Calculated properties

r²SCAN+rVV10 run on Ba1 P2 Se6 Sr1 (space group Pc) finished: calculated bandgap energy = 2.57 eV
DFT-r2SCAN run on Mg3 Pt1 (space group P63/mmc) finished: calculated bandgap energy = 0.00 eV
DFT-HSE06 run on As1 Rh1 S1 (space group F-43m) finished: calculated bandgap energy = 0.00 eV; vs experimental value: As1 Rh1 S1 (phase not stated): band gap 1.2 eV
DFT-HSE06 run on BaHgO2 (space group R-3m) finished: calculated bandgap energy = 4.03 eV
DFT-r2SCAN run on Ni3Bi2S2 (space group Cmcm), no spin finished: calculated bandgap energy = 0.00 eV; vs experimental value: Ni3Bi2S2 (C2/m): band gap 0 eV (a metal, no gap)
DFT-HSE06 run on Ca1 Na1 Sb1 Te3 (space group Cm) finished: calculated bandgap energy = 1.36 eV
r²SCAN+rVV10 run on I1 Sc1 Se1 (space group P4/nmm) finished: calculated bandgap energy = 0.00 eV
r²SCAN+rVV10 run on beta-sodium vanadium trioxide (space group Pnma) finished: calculated bandgap energy = 3.40 eV; vs experimental value: NaVO3 (C2/c): band gap 3.1 eV (powder, 295 K, diffuse reflectance)
DFT-r2SCAN run on Sr2YReO6 (space group P21/c) finished: calculated bandgap energy = 0.22 eV
DFT-HSE06 run on Ag2 K1 S4 V1 (space group I-42m) finished: calculated bandgap energy = 0.63 eV
r²SCAN+rVV10 run on KCu3Te2 (space group C2/m) finished: calculated bandgap energy = 0.57 eV
DFT-HSE06 run on potassium trichlorogermanate (KGeCl3) (space group P213) finished: calculated bandgap energy = 4.71 eV
G0W0 with spin-orbit coupling run on α-Hg3S2Cl2 (space group I213) finished: calculated bandgap energy = 3.58 eV; vs experimental value: band gap 2.56 eV (indirect)
r²SCAN+rVV10 run on Bi5 La3 Se12 (space group Cm) finished: calculated bandgap energy = 1.45 eV
DFT-HSE06 run on Cs2 F6 Pb1 Zn1 (space group Fm-3m) finished: calculated bandgap energy = 5.75 eV
DFT-r2SCAN run on Os1 Sc6 Te2 (space group P-62m) finished: calculated bandgap energy = 0.00 eV; vs experimental value: band gap 0 eV (a metal, no gap)
r²SCAN+U run on FrRbV2F6 (space group Fm-3m) finished: calculated bandgap energy = 3.52 eV
DFT-HSE06 run on K2 Pt1 Te2 (space group Immm) finished: calculated bandgap energy = 1.39 eV
DD-r²SCANH with spin-orbit coupling run on BaAl4Te7 (space group Pmn21) finished: calculated bandgap energy = 2.39 eV
DFT-HSE06 run on Cs1 Li1 Pb2 (space group Fd-3m) finished: calculated bandgap energy = 0.05 eV
DFT-HSE06 run on Ba2 Cl2 Cu3 O4 (space group I4/mmm) finished: calculated bandgap energy = 2.08 eV
DFT-HSE06 run on Be1 Cl3 Li1 (space group C2) finished: calculated bandgap energy = 7.65 eV
DFT-r2SCAN run on MnCoPt2 (space group P4/mmm) finished: calculated bandgap energy = 0.00 eV
DFT-HSE06 run on lanthanum tungsten nitride (LaWN3) (space group C2/c) finished: calculated bandgap energy = 3.42 eV; vs experimental value: LaWN3 (R3c): band gap 1.2 eV (powder)